- AgMnBr3 in C2/m, (110) surface, 11.5 Å film: SOGGA maximum spin magnetic moment on a single atom 4.422 μB
- Zr2TaFe, (110) thin film, slab thickness of about 9 Å: HSE06 (remark: doubtful) maximum spin magnetic moment on a single atom 2.347 μB
- delafossite CuGaO2 in R-3m, Mo substituting for Cu, 14.3% Mo: r2SCAN0 (remark: doubtful: the result may have an error that comes from the set-up or the analysis) maximum spin magnetic moment on a single atom 2.519 μB
- MnFe2Co3Ni6 in P2/m: HSE06 maximum spin magnetic moment on a single atom 3.700 μB
- MnBiO4, (110) film, about 8 Å thick (on the ordered crystal's own axes), with S for the outermost O: HSE03 maximum spin magnetic moment on a single atom 2.396 μB
- ThNpO2Se2 in Imma: HSE06 maximum spin magnetic moment on a single atom 3.075 μB
- Mg2Sc2MnS6(110) surface in C2/m, 5.2 Å slab: PBEsol maximum spin magnetic moment on a single atom 4.241 μB
- MgNi4O8 in R-3m: r2SCAN (remark: not the ground state) maximum spin magnetic moment on a single atom 1.676 μB
- Nb3ReSe8 in Cm: HSEsol maximum spin magnetic moment on a single atom 0.619 μB
- Cu2MnSiS4 in I-42m: r2SCAN maximum spin magnetic moment on a single atom 4.334 μB [lab value: Cu2MnSiS4 (Pmn21): ordered moment 4.1 μB (for Mn, 2 K, neutron powder diffraction)]
- Li2UBr6 in P-31c: rVV10 (remark: not the ground state) maximum spin magnetic moment on a single atom 1.940 μB
- Rb2CaMgSb2 in P-4m2, neutral V_{Sb} defect, 24-site supercell: mTASK maximum spin magnetic moment on a single atom 0.060 μB
- Ti2Ge in P4/nmm, Mn substituting for Ti (5-fold site), 1 in 16: HSE06 maximum spin magnetic moment on a single atom 4.223 μB
- TiAlBr5Cl in P1: r2SCAN maximum spin magnetic moment on a single atom 0.899 μB, density of states within about 0.4 eV of the Fermi energy 0.338 states/eV per atom, degree of spin polarisation around E_F 99.99 %
- Zr2TiGeO8 in I-4, neutral Zr_{i} defect, 24-site supercell: AM05 (remark: doubtful: a missing or small moment may come from starting with too little spin, or none) maximum spin magnetic moment on a single atom 0.000 μB
- MnNiF6(11-20) surface in R-3, 7.4 Å slab: HISS maximum spin magnetic moment on a single atom 2.747 μB
- Sc5IrIn4 in P4/mmm, (110) surface, 6.7 Å film: PBEsol (remark: doubtful: a missing or small moment may come from starting with too little spin, or none) maximum spin magnetic moment on a single atom 0.000 μB
- HfVF6 in Fm-3m: SOGGA maximum spin magnetic moment on a single atom 2.631 μB
- Fe2Si in P-3m1, Sn_{Fe} defect (next to 2 Fe and 6 Si), sublattice concentration 1/24: r2SCAN maximum spin magnetic moment on a single atom 2.778 μB
- MoInO4(010) surface in Cmmm, 13.6 Å slab: HSE06 maximum spin magnetic moment on a single atom 0.631 μB
- Li2UTe3 in C2/m, (010) surface, 12.7 Å film: PBEsol maximum spin magnetic moment on a single atom 2.074 μB
- WMo2VSe8 in P3m1: HSE06 maximum spin magnetic moment on a single atom 1.248 μB
- Np2Se5(001) surface in P4_2/nmc, 10.3 Å slab: HSE06 (remark: doubtful: the k-mesh, or the interpolation on it, may be too coarse) maximum spin magnetic moment on a single atom 3.660 μB
- 2H-WS2, Co_{W} defect, sublattice concentration 1/8: DD-RSH-CAM maximum spin magnetic moment on a single atom 2.678 μB
- HfMoO4 in Cmmm: HSE06 maximum spin magnetic moment on a single atom 1.826 μB
- TiNb5W2Co4 in I4/mmm: PBEsol+SOC (remark: doubtful: the result may owe much to the strain of another method's geometry) maximum spin magnetic moment on a single atom 1.010 μB
- CuRh2O4 in Fd-3m: r2SCAN maximum spin magnetic moment on a single atom 0.370 μB [lab value: CuRh2O4 (I41/amd): ordered moment 0.56 μB (for Cu, reduced by quantum fluctuations, at 4 K, by neutron diffraction, on a powder)]
- CaV2O5 in Pmmn: PBEsol (remark: not the ground state) maximum spin magnetic moment on a single atom 0.740 μB
- ScVP2O8 in C2/m: TASK maximum spin magnetic moment on a single atom 1.991 μB
- VP2O7 in P1: r2SCAN+D3(BJ)-ATM maximum spin magnetic moment on a single atom 0.769 μB
- Mn3WO6 in R-3: PBEsol+U (remark: not the ground state) maximum spin magnetic moment on a single atom 4.587 μB [lab value: Mn3WO6 (Ni3TeO6-type, R3): ordered moment 4.2 μB (for Mn, 5 K, neutron powder diffraction)]
- Rb2IrF6 in Fm-3m: r2SCAN maximum spin magnetic moment on a single atom 0.716 μB